{"formula": "GaCo4Y", "sg": "F-43m, #216", "case": "-3% uniaxial deformation along [001]", "xc": "PBEsol", "DOS near EF (about ±0.2 eV) [states/eV per atom]": 1.338, "spin polarization P close to the Fermi level [%]": -57.53, "maximum local spin moment [μB]": 1.117, "strain energy [meV atom⁻¹]": 2.431, "uniaxial normal stress (compression negative) [GPa]": -2.053, "measured": "unstrained GaCo4Y (alloy, P6/mmm): ordered moment = 1 μB (for Co, 293 K, neutron powder diffraction)"}
{"formula": "LuY3B4", "sg": "Cm, #8", "case": "+1.6% biaxial strain parallel to (001), zero out-of-plane strain", "xc": "r2SCAN", "DOS near EF (about ±0.2 eV) [states/eV per atom]": 0.584, "strain energy [meV atom⁻¹]": 6.427, "⟨σ∥⟩ (tension positive) [GPa]": 3.372}
{"formula": "ScNi4In", "sg": "F-43m", "xc": "r2SCAN", "DOS near EF (about ±0.2 eV) [states/eV per atom]": 0.717, "isotropically averaged Drude plasma energy [eV]": 3.542, "direction-averaged ρλ [10⁻¹⁶ Ω m²]": 11.82}
{"formula": "Sc2AlIn", "sg": "Fm-3m", "case": "on the lattice of Sc2ZnIn", "xc": "AM05", "DOS near EF (about ±0.2 eV) [states/eV per atom]": 0.489, "average Fermi velocity [10⁵ m/s]": 2.777}
{"formula": "Cu2Rh4Sc2B", "sg": "I4/mmm, #139", "xc": "HSE06", "DOS near EF (about ±0.2 eV) [states/eV per atom]": 0.181}
{"formula": "Al2AgNiRu", "sg": "I4mm, #107", "case": "+2.25% biaxial strain parallel to (001), zero out-of-plane strain", "xc": "r2SCAN", "remark": "doubtful: the average over energy may be far from the value at the Fermi level itself, and can even change the other way", "DOS near EF (about ±0.2 eV) [states/eV per atom]": 0.387}
{"formula": "In4NiPd2", "sg": "R-3m, #166", "case": "at the lattice parameters of Pd2NiSn4", "xc": "PBEsol", "DOS near EF (about ±0.2 eV) [states/eV per atom]": 0.515}
{"formula": "CoPdNi2", "sg": "R3m", "case": "-1.2% biaxial strain in the (0001) plane", "xc": "LDA", "DOS near EF (about ±0.2 eV) [states/eV per atom]": 1.328, "average Fermi velocity [10⁵ m/s]": 2.706, "spin polarization P close to the Fermi level [%]": -70.72, "maximum local spin moment [μB]": 1.714}
{"formula": "Ru7Mo", "sg": "P-6m2, #187", "xc": "r2SCAN", "DOS near EF (about ±0.2 eV) [states/eV per atom]": 0.845}
{"formula": "LaCuPdAu", "sg": "Pmmm", "xc": "vdW-DF3-opt1", "DOS near EF (about ±0.2 eV) [states/eV per atom]": 0.621, "average Fermi velocity [10⁵ m/s]": 4.111}
{"formula": "Al2C3", "sg": "C2/m, #12", "xc": "rSCAN", "DOS near EF (about ±0.2 eV) [states/eV per atom]": 0.204}
{"formula": "MoGeSi", "sg": "F222", "case": "on the lattice of TiGeSi", "xc": "PBEsol", "DOS near EF (about ±0.2 eV) [states/eV per atom]": 0.171}
{"formula": "bct In", "xc": "PBEsol", "DOS near EF (about ±0.2 eV) [states/eV per atom]": 0.420, "average Fermi velocity [10⁵ m/s]": 15.85, "isotropically averaged Drude plasma energy [eV]": 10.57, "basal-plane Drude plasma energy ħω_p [eV]": 10.54, "c-axis Drude plasma frequency [eV]": 10.61, "direction-averaged ρλ [10⁻¹⁶ Ω m²]": 7.192, "measured": "plasma energy = 10.9 eV (unrestricted Drude plus two-Lorentz fit)"}
{"formula": "TiScBa2O6", "sg": "Fm-3m, #225", "xc": "OFR2", "DOS near EF (about ±0.2 eV) [states/eV per atom]": 0.676}
{"formula": "BiPb2Sr", "sg": "P4/mmm, #123", "xc": "OFR2", "remark": "doubtful", "DOS near EF (about ±0.2 eV) [states/eV per atom]": 0.576}
{"formula": "VSiO2", "sg": "R-3m", "xc": "LDA+U", "DOS near EF (about ±0.2 eV) [states/eV per atom]": 0.609, "average Fermi velocity [10⁵ m/s]": 3.862}